{"formula": "rock-salt VO", "xc": "AM05", "spin moment of V [μB]": 1.44}
{"formula": "rock-salt VN", "xc": "r2SCAN0", "spin moment of V [μB]": 1.43}
{"formula": "calcite-type VBO3", "xc": "SCAN", "spin moment of V [μB]": 1.59}
{"formula": "GaV4S8", "sg": "F-43m", "xc": "BEEF-vdW", "spin moment of V [μB]": 1.12, "measured": "GaV4S8 (R3m): ordered moment 0.3 μB (for V, the larger of two sites' moments, at 1.5 K, by neutron diffraction, on a powder)"}
{"formula": "CdI2-type VCl2", "sg": "P-3m1", "xc": "r2SCAN+rVV10", "spin moment of V [μB]": 2.42}
{"formula": "MoPt2-type VPt2", "sg": "Immm", "xc": "DFT-r2SCAN", "spin moment of V [μB]": 1.12}
{"formula": "Magnéli phase V4O7", "xc": "PBE+U", "spin moment of V [μB]": 1.46}
{"formula": "lacunar spinel GaV4Se8", "sg": "F-43m", "xc": "r2SCANh", "spin moment of V [μB]": 1.80}
{"formula": "Magnéli phase V5O9", "sg": "P-1", "xc": "HSE06+D3", "spin moment of V [μB]": 1.50}
{"formula": "D8m V5Si3", "xc": "r2SCANh", "spin moment of V [μB]": 0.00}
{"formula": "V2CAs", "sg": "P6_3/mmc", "xc": "DFT-PBE", "spin moment of V [μB]": 0.00}
{"formula": "BaV6O11", "sg": "P6_3/mmc", "xc": "HSEsol", "spin moment of V [μB]": 1.49}
{"formula": "D022 VNi3", "sg": "I4/mmm", "xc": "OFR2", "spin moment of V [μB]": 0.00, "spin moment of Ni [μB]": 0.00}
{"formula": "L21 Ru2VGe", "xc": "revTPSS", "spin moment of V [μB]": 0.94}
{"formula": "alpha-VIr", "xc": "r2SCAN+D4", "spin moment of V [μB]": 0.00}
{"formula": "A15 V3Si", "sg": "Pm-3n", "xc": "r2SCAN0", "spin moment of V [μB]": 0.15}